DFT results

CuAu-I ordered InGaAs₂ was studied in Boltzmann equation in r2SCAN+rVV10, where its relative coherence contribution to the lattice thermal conductivity at 300 K (BTE, r2SCAN) equals 0.00 %, its lattice thermal conductivity anisotropy κ_max/κ_min at 300 K (dispersion-corrected r2SCAN) equals 1.1, its vdW-corrected r2SCAN phonon thermal conductivity κ_ph in the direction of poorest heat conduction at 300 K equals 19.13 W/m·K, its mean relative phonon linewidth at 300 K (dispersion-corrected r2SCAN) equals 0.8 % and its mean κ_lat at T = 300 K obtained by solving the phonon Boltzmann equation with r2SCAN force constants equals 20.91 W/m·K. Measurements on In0.5Ga0.5As (alloy, F-43m) find a thermal conductivity of 0.05 W/(cm K) (polycrystal, lattice part, minimum of the alloy series). CsGaHf₂O₆ [Immm] was studied in r2SCANh, where its formation energy from the elements equals -3.00 eV atom⁻¹. Within r2SCAN, CsRbPbSnBi₂ [P2₁2₁2₁] is found to have a computed E_g of 1.17 eV. zinc silicon nitride (ZnSiN₂) [I4̄2d] was studied in r2SCAN, where its computed E_g equals 3.76 eV. Zr5Si4 [P41212] was studied in r2SCAN, where its bulk elastic modulus equals 140 GPa. Ag4AsPS6 [Cm] was studied in r2SCAN, where its bulk elastic modulus equals 47 GPa. Ca₂GeSe₄ [Pnma] was studied in HSE06, where its computed E_g equals 2.79 eV. CsKS [F4̄3m] was studied in r2SCAN+rVV10, where its ρ_calc equals 3.23 g/cm^3, its signed distance to the hull of all other phases (positive above) equals 211 meV/atom and its crystal binding energy relative to isolated atoms equals 2.69 eV atom⁻¹. Within r2SCAN, PrBiHf2O7 [P21] is found to have a bulk elastic modulus of 120 GPa. Within r2SCAN, Na₃B₄C₄ [P6̄m2] is found to have a ρ_calc of 2.38 g/cm^3, a signed distance to the hull of all other phases (positive above) of 83 meV/atom, a crystal binding energy relative to isolated atoms of 5.38 eV atom⁻¹ and an electronic DOS g(E_F) of 0.21 per eV per atom. PdCl2 [P21/c] was studied in r2SCAN, where its computed E_g equals 0.86 eV. SrZn₅ [P6/mmm] was studied in r2SCAN, where its volume per atom equals 18.2 Å³/atom. In experiments on SrZn5 (Pnma), the volume is 19.59 Å³/atom (diffraction). Within HSE06, MgTe2 [Pbca] is found to have a computed E_g of 1.63 eV. Within G₀W₀@r2SCAN, Li2In3Ge3 [Imm2] (start: r²SCAN) is found to have a τ_e at 2 eV (G₀W₀) of 24.2 fs, an electron IMFP at 2 eV (G0W0) of 13.8 nm, a G0W0 hole lifetime at 2 eV of 3.1 fs, a hot-hole inelastic mean free path λ_h at 2 eV from one-shot GW of 1.7 nm and an electron IMFP at 5 eV (G0W0) of 1.9 nm. The (110) surface plane of Mg₂NiGa [F4̄3m] (non-spin-polarized) was studied in r2SCAN, where its E_vac − E_F equals 3.58 eV. LiCuS [R3̄m] was studied in r2SCAN+D4, where its ρ_calc equals 3.98 g/cm^3.